Compound & Symmetry & System & measured & Functional & Result \\
\hline
cubic CdTe & F-43m, No. 216 & +1.5% isotropic strain within the (001) plane & unstrained CdTe (F-43m): volume 34.01 Å³/atom (diffraction) & PET-OMAD-S (machine-learned potential) & volume 35 Å³/atom \\
Hf2ZrC3 (hafnium zirconium carbide) & P-3m1, No. 164 & - & - & GGA-PBEsol & phonon-limited resistivity at 300 K 15 μΩ cm \\
CdCl2-type CdBr2 & R-3m & -1.2% biaxial strain in the (0001) plane & unstrained CdBr2 (R-3m): optical gap 4.96 eV (lowest exciton absorption band) & rev-vdW-DF2 & calculated band gap 2.6 eV \\
B3 BeTe & - & ε_[111] = +0.5%, uniaxial & - & GGA-PBEsol & Poisson's ratio (Hill average) 0.222; longitudinal speed of sound in a polycrystal 4.739 km/s; transverse speed of sound in a polycrystal 2.833 km/s; elastic Debye temperature 332.5 K \\